compound & symmetry & case & method & remark & calculated band gap [eV] & expt. \\
\hline
Hf₂CaPbO₆ & Pmm2 & - & HSE06@PBE & - & 4.62 & - \\
PtNaRbI₆ & F4̄3m & - & DFT (PBE) & - & 0.22 & - \\
Na₂HCl & R3̄m & - & DFT (PBE) & - & 4.05 & - \\
ordered Si₀.₅Ge₀.₅ & P3̄m1 & +2.4% (0001) biaxial strain, out-of-plane dimension fixed & HSE06 hybrid DFT & - & 0.63 & Si0.5Ge0.5 (alloy, amorphous): optical gap = 1.43 eV (film, hydrogenated a-Si,Ge:H, about 50 at.% Ge, magnetron sputtered, Tauc plot) \\
L12 FePd₃ & - & - & RPBE & - & 0.00 & band gap = 0 eV (a metal, no gap) \\
CdGeO3 & R-3c & +1% biaxial strain in the (0001) plane & WC & - & 0.93 & - \\
Cd₇HgS₆Te₂ & P3m1 & - & r2SCAN meta-GGA & - & 0.00 & - \\
silicon carbide (SiC) & Amm2 & - & GLLB-SC & - & 0.79 & SiC (3C): band gap = 2.3 eV (indirect; same value listed for 0 K and room temperature) \\
TiMg₂GeO₆ & R3 & - & DFT (PBEsol) & - & 3.14 & - \\
In₂BiScO₆ & P3̄m1 & in the YBiIn₂O₆ lattice & HSEsol & - & 2.16 & - \\
ordered Hf₀.₅Zr₀.₅O₂ & Pc & - & HSE06@PBE & - & 5.69 & - \\
AlGaAsSb & R3m & -2% isotropic strain within the (0001) plane & DFT (PBE) & - & 0.00 & - \\
ordered GaSe₀.₅S₀.₅ & P6̄m2 & at a pressure of 3 GPa & HSEsol & - & 1.65 & - \\
Co₅Ir & Amm2 & - & DFT (PBE) & - & 0.00 & - \\
MoW₃Se₆Te₂ & P6̄m2 & - & HSE06 hybrid DFT & - & 0.57 & - \\
ordered AgSn₀.₅Si₀.₅ & Pmn2₁ & - & DFT (PBE) & - & 0.00 & - \\
wurtzite gallium nitride & - & at a pressure of 1.5 GPa & rVV10 & - & 1.59 & GaN (2H, P63mc) at ambient pressure: band gap = 3.39 eV (300 K) \\
CuPt-ordered GaP₀.₅As₀.₅ & R3m & - & r2SCAN+D4+SOC & - & 1.40 & GaP0.5As0.5 (alloy, F-43m): band gap = 2.0 eV (300 K) \\
GeSe2O6 & P21/c & on the lattice of TiSe2O6 & PBE0+D3(BJ)-ATM & - & 4.77 & unstrained GeSe2O6 (P21/c): band gap = 5.27 eV (powder, optical diffuse reflectance) \\
ordered Zr₀.₅Ti₀.₅O₂ & P4̄m2 & - & SCAN & - & 2.71 & Zr0.5Ti0.5O2 (alloy, Pbcn): band gap = 3.65 eV (diffuse reflectance at room temperature) \\
RuTiSr₂O₆ & P4/mbm & -2% isotropic strain within the (001) plane & DFT (PBE) & - & 0.00 & - \\
NiCoTe₂ & P3̄m1 & -1% [0001] uniaxial strain & WC & - & 0.00 & - \\
GaFeMo & I4mm & +2.4% [001] uniaxial strain & DFT (PBE) & doubtful & 0.00 & - \\
Pd2Ni2SiGe3 & Pm & +1.5% uniaxial strain along [100] & r2SCAN meta-GGA & - & 0.00 & - \\